r2SCAN run on WSnRaO6 in No. 7, NSP calculation finished: formation energy = -2.40 eV per atom
r2SCAN+rVV10 run on Rb8Cu5Pd7S16 in P-1 finished: volume = 23.7 Å³ per atom
HSE06 run on RhOF in No. 31 finished: theoretical least direct gap = 2.26 eV
r2SCAN run on Sn2RhRu3Fe2 in No. 115 finished: formation energy = -0.20 eV per atom
r2SCAN+rVV10 run on SnCuOF7 in No. 7 finished: density = 4.53 g/cm³, energy above competing phases = 19 meV/atom, cohesive energy = 3.67 eV/atom
r2SCAN run on PtCaOF2 in No. 47 (remark: the magnetic order is undecided) finished: magnetic moment = 0.01 μB per atom
r2SCAN+U+rVV10 run on Ni2Fe10O15(SeO3)2 in R32 finished: shear modulus = 52 GPa, Young's modulus = 131 GPa
r2SCAN+rVV10 run on Mg2P2O6·10H2O in Cm finished: magnetic moment = 0.00 μB per atom
r2SCAN run on MgCaTe2 in No. 166, (10-17)-oriented surface finished: surface energy = 0.40 J/m²
r2SCAN+rVV10 run on HfSc2MnSe6 in No. 146 finished: largest atomic moment = 4.35 μB, magnetisation = 0.00 T, lead of parallel spins over the best other order = -5 meV per magnetic atom
r2SCAN+U run on VMg2O3 in No. 139 finished: largest atomic moment = 2.18 μB, magnetisation = 0.00 T, lead of parallel spins over the best other order = -199 meV per magnetic atom
r2SCAN run on Ni5Co in No. 216 finished: density = 8.79 g/cm³, energy above competing phases = 260 meV/atom, cohesive energy = 4.41 eV/atom, states at Fermi level = 1.20 per eV per atom
r2SCAN+rVV10 run on BeMgB4C4 in No. 8 finished: theoretical band gap = 0.41 eV
r2SCAN run on Hf31CrN16 in No. 6 finished: shear modulus = 118 GPa, Young's modulus = 294 GPa
HSE06 run on Zr3CsF13 in No. 186 finished: theoretical band gap = 7.97 eV
r2SCAN run on MnCrY2C4 in No. 25 finished: largest atomic moment = 2.61 μB, magnetisation = 0.00 T, size of the spin polarisation at Fermi level = 0.00 %, lead of parallel spins over the best other order = -43.3 meV per magnetic atom
r2SCAN run on Zn2K2O3 in No. 135, NSP calculation finished: theoretical band gap = 1.56 eV
r2SCAN+U run on CrMnGdSrO6 in No. 4, (100)-oriented surface finished: ionization energy = 5.68 eV
PBEsol run on VCaN2 in No. 166 (remark: the magnetic order is undecided) finished: largest atomic moment = 0.48 μB, magnetisation = 0.00 T, size of the spin polarisation at Fermi level = 0.00 %, lead of parallel spins over the best other order = -3 meV per magnetic atom
r2SCAN run on Mg5Si in No. 164 finished: magnetic moment = 0.00 μB per atom
r2SCAN run on GaCoBaN2 in No. 4 finished: largest atomic moment = 1.57 μB, magnetisation = 0.00 T, lead of parallel spins over the best other order = -29 meV per magnetic atom
r2SCAN+rVV10 run on Al4Cd7CaAs4S8 in No. 160, gap: HSE06, wavelength: 589, thickness: 500 finished: theoretical Kane energy of the transition across the least direct gap = 3.39 eV
HSEsol run on Ag2LiF6 in No. 15 finished: magnetic moment = 0.00 μB per atom
PBEsol run on Nb4Si in No. 125 finished: magnetic moment = 0.00 μB per atom
r2SCAN run on spinel magnesium scandium selenide finished: density = 4.09 g/cm³, energy above competing phases = -6 meV/atom, cohesive energy = 4.67 eV/atom
r2SCAN run on cubic cobalt diselenide finished: volume = 17.0 Å³ per atom; vs experimental value: volume = 16.76 Å³/atom (diffraction)
r2SCAN run on Au7Fe2Nb in No. 123 finished: largest atomic moment = 3.21 μB, magnetisation = 0.00 T, size of the spin polarisation at Fermi level = 0.00 %, lead of parallel spins over the best other order = -4 meV per magnetic atom
r2SCAN+U run on FeLuO3 in No. 161 finished: density = 8.01 g/cm³, energy above competing phases = 38 meV/atom; vs experimental value: FeLuO3 (Pnma): density = 8.46 g/cm³ (single crystal, X-ray density, X-ray diffraction)
r2SCAN run on K2Cd4MnO16ClH8 in No. 4 finished: magnetic moment = 0.00 μB per atom
r2SCAN+rVV10 run on RhGa2CuS5 in No. 63 finished: magnetic moment = 0.07 μB per atom
r2SCAN run on MoPO4·H2O in No. 15 finished: magnetic moment = 0.00 μB per atom
r2SCAN+U run on Mn17Li13O40 in No. 2 finished: formation energy = -2.06 eV per atom